DFT results

crystal & symmetry & case & theory & remark & calculated smallest direct gap [eV] & measured \\
\hline
ordered W$_{0.5}$Mo$_{0.5}$O$_2$ & P$\bar{6}$m2 & pressure: 4 GPa & revPBE & - & 1.282 & - \\
Sc$_3$YB$_2$N$_6$ & Cm & - & PBEsol & - & 2.275 & - \\
Ti$_5$SiN$_8$ & I$\bar{4}$ & +2% strain along the [100] axis, no transverse cell relaxation & AM05 & - & 1.250 & - \\
hexagonal diamond Si & P63/mmc & - & GW (G0W0@PBE) & - & 1.651 & Si (Fd-3m): smallest direct gap = 3.48 eV \\
GeSi3 & R3m & - & HSE06@PBE & - & 1.673 & - \\
γ-In2S3 & P-3m1 & +2% biaxial strain in the (0001) plane, other dimensions held & HSE06@PBE & - & 1.817 & unstrained In2S3 (β, I41/amd): smallest direct gap = 2.0 eV (300 K, optical) \\
ordered WS$_{1.75}$Se$_{0.25}$ & Cm & - & PBE & - & 1.437 & - \\
CNaO2 & P2_1/c & -0.5% uniaxial strain parallel to [010] & HSE06@PBE & - & 5.277 & - \\
CaTiO2Cl2 & Pmm2 & - & GW (G0W0@PBE) & - & 4.322 & - \\
ordered AlP$_{0.5}$As$_{0.5}$ & P3m1 & in the Ga$_2$PAs lattice & LDA & - & 2.147 & - \\
BaZrO$_2$Se & P4/mmm & - & HSE06@PBE & - & 3.318 & - \\
ordered Sc$_{0.5}$Ga$_{0.5}$N & P3m1 & - & PBE0 & - & 4.114 & - \\
Bi$_3$SbSe$_3$Te$_3$ & R3m & - & HSE03 & - & 0.386 & - \\
BiSbTe$_3$ & R3m & - & LDA & doubtful: the gap is so narrow that the bands may be crossed or inverted & 0.036 & - \\
strontium magnesium tungstate (Sr$_2$MgWO$_6$) & I4/m & +1.6% uniaxial deformation along [001] & LDA & - & 3.038 & unstrained Sr2MgWO6 (I4/m): optical gap = 3.6 eV (at room temperature, from the onset of optical absorption) \\
Pb4SSe3 & P4/mmm & - & PBEsol & doubtful: the gap is so narrow that the bands may be crossed or inverted & 0.121 & - \\
rock-salt NaCl & Fm-3m & +1.5% uniaxial strain along [111] & GW (G0W0@PBE) & - & 8.063 & unstrained NaCl (NaCl structure, Fm-3m): band gap = 8.6 eV \\
Al2SiO5 & C2/c & - & PBE0 & - & 8.078 & Al2SiO5 (Pnma): band gap = 9.1 eV (single crystal, XPS valence edge plus core-level electron energy loss onset) \\
cadmium zinc selenide Cd$_2$ZnSe$_3$ & I$\bar{4}$m2 & - & GLLB-SC & - & 1.423 & Cd2ZnSe3 (alloy, P63mc): band gap = 1.99 eV (295 K, photoluminescence) \\
cubic perovskite lithium barium hydride & - & - & PBE & - & 2.702 & - \\
CuGa2Al3O8 & P1 & - & HSEsol & - & 1.912 & - \\
27R-SiC & R3m & - & LDA & - & 3.144 & SiC (3C, F-43m): smallest direct gap = 6.0 eV (298 K) \\
rock-salt cadmium sulfide & - & - & GW (G0W0@PBE) & - & 2.588 & CdS (P63mc): band gap = 2.4 eV (bulk) \\
PbO & - & sheet, +1% biaxial strain in its plane & LDA & - & 2.563 & - \\